First-principles data

crystal & space group & system & theory & result & expt. \\
\hline
trigonal PoAsBr & No. 156 & - & vdW-DF-cx & elastic constant C$_{33}$ 60.49 GPa; elastic constant C$_{44}$ 30.91 GPa; isotropic Poisson ratio (VRH) 0.277 & - \\
monoclinic Ag$_3$P$_{11}$ & No. 8 & +2% equibiaxial strain in (100) & GGA-PBEsol & atomic volume 20.4 Å3/atom & unstrained Ag3P11 (Cm): volume = 20.31 Å³/atom (diffraction) \\